{"formula": "BaMn4P4Y", "sg": "P4/mmm, tetragonal", "case": "at a pressure of 6 GPa", "xc": "DFT-LDA", "remark": "doubtful", "cell volume per atom [Å³/atom]": 14.8}
{"formula": "Al8CoIrPt4", "sg": "C2/m, monoclinic", "xc": "DFT (r2SCAN)", "cell volume per atom [Å³/atom]": 14.9}
{"formula": "S2W", "sg": "Pa-3, cubic", "measured": "S2W (R3m): volume = 17.74 Å³/atom (diffraction)", "xc": "rev-vdW-DF2", "cell volume per atom [Å³/atom]": 17.1}
{"formula": "Mo3Ti4", "sg": "Cm, monoclinic", "xc": "DFT (r2SCAN)", "cell volume per atom [Å³/atom]": 16.2}
{"formula": "B5N3As2", "sg": "Cm", "xc": "DFT (r2SCAN)", "cell volume per atom [Å³/atom]": 8.7}
{"formula": "zinc blende CTa", "measured": "CTa (Fm-3m): volume = 11.04 Å³/atom (diffraction)", "xc": "MACE-MPA-0 (machine-learned potential)", "cell volume per atom [Å³/atom]": 13.8}
{"formula": "Ga2Mn5Sn", "sg": "I-4m2, tetragonal", "xc": "DFT (PBEsol)", "remark": "not the ground state", "cell volume per atom [Å³/atom]": 13.2}
{"formula": "CuRhZn4", "sg": "C2/m, monoclinic", "xc": "PET-OMAD-S (machine-learned potential)", "cell volume per atom [Å³/atom]": 13.0}
{"formula": "ordered KO4I0.5Br0.5", "sg": "I-4m2, tetragonal", "xc": "DFT-LDA", "cell volume per atom [Å³/atom]": 16.1}
{"formula": "MnFe3Ni12", "sg": "P4/mmm", "case": "-0.5% uniaxial strain along [110]", "xc": "DFT (PBEsol)", "cell volume per atom [Å³/atom]": 10.6}
{"formula": "BaBiO3", "sg": "Pm-3m, cubic", "case": "at a pressure of 4 GPa", "measured": "BaBiO3 (C2/m) at ambient pressure: volume = 16.42 Å³/atom (diffraction)", "xc": "PET-OMat-S (machine-learned potential)", "cell volume per atom [Å³/atom]": 16.8}
{"formula": "Ga5Sb3N5As3", "sg": "Pm", "xc": "DFT (PBEsol)", "cell volume per atom [Å³/atom]": 16.6}